DFT results

chalcopyrite SnCdP2 by HSE → calculated widest gap near the Fermi level 1.161 eV, calculated gap between filled and empty levels 1.161 eV; vs measured: band gap = 1.17 eV (chalcopyrite, 298 K, direct)
MnI2O6 (P21) by DD-r2SCANH (remark: not the ground state) → calculated widest gap near the Fermi level 3.875 eV, calculated gap between filled and empty levels 3.875 eV, largest spin moment on one atom 4.588 μB; vs measured: ordered moment = 4.47 μB (for Mn, 1.6 K, neutron powder diffraction)
monoclinic Sn3HfS5Se3 (No. 6), V(S)^× center (site 2 of 5), calculated in a cell of 36 atoms by r2SCAN+D3(BJ) → mean outward shift of the defect site's first shell of neighbours 0.358 Å, largest shift of a host atom 0.452 Å
CaZrO3 (Cmcm) by rigid-ion Morse (force field) → lowest optical phonon at the zone centre (negative if imaginary) 94.49 cm⁻¹
monoclinic Cu4Ca3Si2(010) surface (No. 12), 4.0 Å slab by HSE → calculated band gap 0.00 eV
tetragonal PtTl2Cl4Br2 (No. 139), Sb(Pt) center, 1 out of 4 by DD-PBE0 → net spin moment of the cell 1 μB, largest spin moment on one atom 0.196 μB
hcp Sn(10-10) surface (No. 194), 11.7 Å slab by GGA-PBEsol → calculated band gap 0.00 eV; vs measured: bulk Sn (Fd-3m): band gap = 0 eV (at an unstated temperature)
tetragonal Mo5Ta4Ti(110) surface (No. 123), 4.5 Å slab by HISS (remark: doubtful) → density of states within about 0.2 eV of the Fermi level 0.939 states/eV per atom